First-principles data

| Formula | Symmetry | Case | experiment | Theory | Remark | Result |
|---|---|---|---|---|---|---|
| Be | P63/mmc | - | shear modulus 140 GPa (293 K), Young's modulus 290 GPa (hcp, 298 K), Poisson's ratio 0.05 (293 K), C11 299.4 GPa (hexagonal, single crystal, 75 K), C12 26.7 GPa (single crystal, 298 K, adiabatic), C13 14 GPa (single crystal, 298 K, adiabatic) | r2SCAN+D4 | - | orientation-averaged shear modulus G 170 GPa; polycrystalline Young's modulus E 352 GPa; polycrystalline Poisson's ratio ν 0.0364; C11 334 GPa; C12 27.8 GPa; C13 2.3 GPa |
| B2 IrAl | Pm-3m | - | - | MS2 | - | mean atomic volume 13.3 Å3/atom |
| Heusler Rh2MnGe | Fm-3m | - | - | PBE | - | mean atomic volume 13.9 Å3/atom |
| BN | F-43m | - | BN (hexagonal (layered), P63/mmc): smallest direct gap 6.42 eV (film, 300 K, photocurrent excitation spectroscopy) | B3LYP | - | calculated minimum direct band gap 10.92 eV |
| CaF2-type CoSi2 | - | - | Debye temperature 520 K (calorimetric, low-temperature specific heat) | optB86b-vdW | - | sound velocity, longitudinal 7.42 km/s; shear-wave speed 3.71 km/s; Debye temperature 527 K |
| Pd3P2S8 | P-3m1 | - | - | PBE0 | - | formation energy per atom -0.46 eV per atom |
| CsCl-type TmCd | Pm-3m | - | - | PBEsol | - | orientation-averaged shear modulus G 30.8 GPa; polycrystalline Young's modulus E 80.5 GPa; polycrystalline Poisson's ratio ν 0.306; C11 88.9 GPa; C12 59.1 GPa; C13 59.1 GPa |
| MgCu2-type Al2La | - | - | a = 8.18 Å (C15 (Cu2Mg type), diffraction) | LDA | - | cell parameter a 7.992 angstrom |
| trigonal Mg3Sb2 | - | - | formation enthalpy -68.1 kcal/mol | r2SCANh | - | formation energy per atom -0.53 eV per atom |
| LuFe2O4 | R-3m | - | volume 12.34 Å³/atom (diffraction) | r2SCAN+D3 | D3 may have made this false | mean atomic volume 11.9 Å3/atom |
| CuHgSe2O6 | P2_1/c, #14 | - | - | rVV10 | - | formation energy per atom -0.74 eV per atom |
| BiAgCs2Br6 double perovskite | - | - | - | r2SCAN-L | - | formation energy per atom -1.26 eV per atom |
| In2Te3 | Imm2 | on the r2SCAN+rVV10 structure | In2Te3 (F-43m): smallest direct gap 1.14 eV (298 K) | HSE06 | - | calculated minimum direct band gap 0.97 eV |
| Mn2BaP2 | I4/mmm, #139 | - | a = 4.038, c = 13.065 Å (ThCr2Si2-type tetragonal, 300 K, powder XRD) | LAK | - | cell parameter a 4.102 angstrom; c 13.360 angstrom |
| CaTiSiO5 | C2/c | - | volume 11.49 Å³/atom (diffraction) | r2SCAN+D4 | - | mean atomic volume 11.4 Å3/atom |
| TeI4 | I4_1/amd, #141 | - | a = 16.12, c = 11.2 Å (tetragonal, X-ray diffraction) | PBE0 | - | cell parameter a 18.292 angstrom; c 12.170 angstrom |
| SnZnLi2Se4 | Pc, #7 | - | band gap 2.0 eV (powder, diffuse reflectance) | HSEsol | - | calculated band gap 2.59 eV |
| ZnSm2BaO5 | Pnma, #62 | - | a = 12.588, b = 5.812, c = 7.205 Å (diffraction, on the paper's own axes) | RPBE | - | cell parameter a 12.771 angstrom; b-axis length 5.902 angstrom; c 7.364 angstrom |
| CuAl2-type FeGe2 | - | - | - | PBEsol | - | formation energy per atom -0.15 eV per atom |
| atokite (SnPd3) | - | - | volume 15.61 Å³/atom (diffraction) | vdW-DF-cx | - | mean atomic volume 15.8 Å3/atom |
| Ba5In4Te4S7 | Imm2 | - | - | r2SCAN+rVV10 | - | cohesive energy per atom 4.23 eV per atom |
| Tl2Hg3Te4 | C2/c | - | volume 31.42 Å³/atom (293 K, diffraction) | revTPSS | - | mean atomic volume 31.8 Å3/atom |
| L21 AlTiCo2 | - | - | a = 5.847 Å | optB88-vdW | - | cell parameter a 5.815 angstrom |
| hcp Y | P63/mmc | - | - | PBE0 | - | Y spin magnetic moment ms 0.40 μ_B |